Calculated properties

Crystal, Symmetry, Case, measured, Theory, Remark, Result
CuBi2S3F, P21/m, -, -, PBEsol+U, -, calculated smallest direct gap 0.362 eV
GaSc3N4, Imm2, -, -, PBEsol, -, calculated smallest direct gap 1.303 eV
monoclinic GaBr2, "C2/m, No. 12", P = 1.5 GPa, -, SOGGA11, -, calculated smallest direct gap 2.943 eV
IAtCl2, P-1, at 1 GPa, -, ωB97X, -, calculated smallest direct gap 5.370 eV
PdSnS4, P2/m, -, -, HSE06+D3(BJ), doubtful, calculated smallest direct gap 1.016 eV
monoclinic Bi2YS4Cl, "C2/m, No. 12", in the Bi2InS4Cl lattice, -, DSH, -, calculated smallest direct gap 3.069 eV
C6H9N3S2, P21, +1.2% biaxial strain in the (001) plane, -, r²SCAN-L, -, calculated smallest direct gap 2.084 eV
triclinic La3In3Se2S4, "P1, No. 1", in the Y3In3Se2S4 lattice, -, evGW0@r²SCAN, -, calculated smallest direct gap 1.549 eV
tetragonal MgTiO3, "P4mm, No. 99", -, MgTiO3 (R-3): band gap 3.7 eV (298 K), r2SCAN, -, calculated smallest direct gap 3.688 eV
orthorhombic MoF6, -, -, -, GW (G0W0 from r²SCAN), -, calculated smallest direct gap 7.609 eV
monoclinic La2ScInO6, "P2_1/c, No. 14", P = 6 GPa, -, r²SCANh, -, calculated smallest direct gap 5.467 eV
GaAl5P4As2, Cm, -1% biaxial strain in the (001) plane, -, LDA, -, calculated smallest direct gap 1.529 eV
orthorhombic Mg2CdZnO4, "Cmmm, No. 65", -, -, PBEsol, -, calculated smallest direct gap 0.909 eV
PbZnS2, I-42d, -, -, evGW0@r²SCAN, -, calculated smallest direct gap 1.963 eV
Cd3ZnSe2Te2, R3m, -, -, HLE17, -, calculated smallest direct gap 1.097 eV
trigonal MgCd5O6, "P31m, No. 157", -, -, PBEsol, -, calculated smallest direct gap 0.174 eV
monoclinic Na2CaHfTe4, "P2/m, No. 10", -1% equibiaxial strain in (010), -, HSE06, -, calculated smallest direct gap 0.945 eV; strain energy per atom 1.228 meV atom⁻¹; half-trace of the in-plane stress tensor (compression negative) -0.652 GPa
tetragonal CdMgO2, "I-42d, No. 122", -, -, HSE06, -, calculated smallest direct gap 2.663 eV
rhombohedral MgBe4SSe4, "R3m, No. 160", "biaxially strained by +3% in the (10-10) plane, cell otherwise fixed", -, LAK, -, calculated smallest direct gap 3.534 eV
CaPb2O5, C2/c, -, -, HSE06, -, calculated smallest direct gap 1.682 eV
wurtzite InAs, "P6_3mc, No. 186", shear strain of +6.75% between the [0001] and [1-100] directions, "InAs (wurtzite, P63mc): band gap 0.44 eV (nanostructure, 300 K, polarized photocurrent spectroscopy)", r²SCAN0, doubtful, calculated smallest direct gap 1.255 eV
orthorhombic ZrSe3, "Cmcm, No. 63", P = 2 GPa, -, HSE06+D3(BJ), -, calculated smallest direct gap 1.128 eV
orthorhombic Cs3KRb2O6, "Imm2, No. 44", "biaxially strained by +2.4% in the (001) plane, cell otherwise fixed", -, N12, -, calculated smallest direct gap 1.956 eV
monoclinic CH3Cl, "P2_1/c, No. 14", -, -, LDA, -, calculated smallest direct gap 4.964 eV